Calculated properties

## W2Al (P63/mmc)
r2SCAN meta-GGA results
density of states within about 0.2 eV of the Fermi level: 0.640 states/eV per atom
Drude plasma energy (mean over directions): 5.077 eV
Drude plasma energy (in the basal plane): 5.022 eV
Drude plasma energy (along c): 5.184 eV
resistivity times mean free path, ρλ (mean over directions): 9.699 10⁻¹⁶ Ω m²
resistivity times mean free path, ρλ (in the basal plane): 9.545 10⁻¹⁶ Ω m²

## KTaO3 (Pm-3m)
PBEsol0 results
calculated smallest direct gap: 4.869 eV
observed: smallest direct gap = 4.35 eV (single crystal, spectroscopic ellipsometry)